| Formula | Symmetry | System | experiment | Method | Cell volume per atom [Å^3/atom] |
|---|---|---|---|---|---|
| cubic MgBeF4 | No. 230 | - | - | DFT (r2SCAN) | 9.5 |
| trigonal BiSnNb2S4 | No. 164 | treated as non-magnetic | - | r2SCAN+rVV10 | 21.0 |
| trigonal Co31Pt9Cu6Ge2 | No. 156 | - | - | DFT (r2SCAN) | 12.0 |
| Li2BiTaO6 | P2/c | - | - | r2SCAN+rVV10 | 11.5 |
| orthorhombic Sc2HfO5 | No. 63 | - | - | DFT (r2SCAN) | 13.4 |
| trigonal PbCd7Cl12F6 | No. 149 | - | - | HSE06+D3 | 21.3 |
| monoclinic Be(HCO3)2 | No. 15 | - | - | r2SCAN+rVV10 | 9.4 |
| marcasite-type RuP2 | - | - | volume = 14.42 Å³/atom (diffraction) | DFT (r2SCAN) | 14.6 |
| monoclinic Co24TaSe50 | No. 12 | - | - | r2SCAN+rVV10 | 18.0 |
| orthorhombic Sc4Si2N | No. 55 | - | - | DFT-PBEsol | 17.5 |
| tetragonal Sr2PdBON | No. 129 | - | - | r2SCAN+rVV10 | 15.6 |
| tetragonal K2Nb5O8 | No. 123 | - | - | DFT (r2SCAN) | 13.7 |